Computed values

Formula; Symmetry; System; Method; Remark; Result; experiment
orthorhombic Fe2CoNi; Pmmm; -; DFT-PBEsol; -; "a-axis lattice constant 2.480 Å; unit-cell parameter b 3.477 Å; c-axis length 4.995 Å; mass density 8.839 g/cm³; mean nearest-neighbor separation 2.472 Å; minimum distance from Ni to its nearest neighbors 2.477 Å"; -
CuAu-ordered GaP0.5As0.5; -; +0.8% biaxial strain in the (001) plane; DFT-PBE; -; "hole effective mass mh* harmonically averaged over directions 0.115 m₀; strain energy 0.926 meV atom⁻¹; mean in-plane stress σ∥ (positive = tensile) 0.935 GPa"; -
rhombohedral ordered Sc0.5In0.5N; R-3m; at 2 GPa; DFT-PBE; without LO-TO splitting; top zone-centre optical mode 572 cm-1; -
trigonal MgGeN2; P3m1; +1.5% uniaxial strain along [0001]; TPSS; -; volume 12.2 Å³ per atom; -
hexagonal MnPtGa; P63/mmc; +1% uniaxial strain along [1-100]; DFT-PBEsol; -; "density of states N(E) averaged over approximately EF ± 0.2 eV 0.573 states/eV per atom; spin polarisation of the electronic states near the Fermi level -30.07 %; largest local spin magnetic moment μ_spin 3.269 Bohr magnetons; strain energy 0.617 meV atom⁻¹; σ_uniaxial (tensile > 0) 1.459 GPa"; -
HfZr2SnO8; Amm2; +4.5% shear strain between [001] and [100]; DFT-PBEsol; doubtful; hole effective mass mh* harmonically averaged over directions 1.880 m₀; -
rhombohedral LiOH; R3m; -; DFT (r2SCAN); without LO-TO splitting; top zone-centre optical mode 3698 cm-1; LiOH (P4/nmm): highest zone-centre phonon = 3678 cm⁻¹ (powder, infrared absorption)
orthorhombic Ni4ZnO5; Immm; +2% biaxial strain in the (001) plane; rigid-ion Morse (force field); -; volume 9.4 Å³ per atom; -
α-Li3N; -; -3% biaxial strain in the (10-10) plane; DFT-PBE; -; calculated Eg 1.04 eV; unstrained Li3N (P6/mmm): band gap = 2.2 eV (300 K)
rhombohedral CuGaOSe; R3m; at 3 GPa; MACE-MPA-0 (machine-learned potential); -; volume 16.4 Å³ per atom; -
monoclinic MgZn2; C2/c; -; DFT (r2SCAN); -; closest interatomic contact involving zinc 2.691 Å; -
orthorhombic TaVO4; Cmmm; on the lattice of TaNbO4; DFT (r2SCAN); -; "mean nearest-neighbor separation 2.006 Å; average of the 6 shortest interatomic distances from the V site 2.071 Å"; -
TlBiO3; Pbcm; -; PBEsol+U; -; calculated Eg 0.00 eV; -
Fe2IrNi2; R-3m; -; MACE-MPA-0 (machine-learned potential); not the ground state; volume 12.5 Å³ per atom; -
alpha-Zr; P63/mmc; -3.6% biaxial strain in the (0001) plane; DFT (LDA); -; lowest Γ-point phonon frequency excluding acoustic modes (imaginary reported as negative) 27.06 cm-1; -
monoclinic LaCuS2; P21/c; at 4 GPa; PET-OMat-S+D3(BJ) (machine-learned potential); -; volume 18.9 Å³ per atom; LaCuS2 (P21/c) at ambient pressure: volume = 20.70 Å³/atom (diffraction)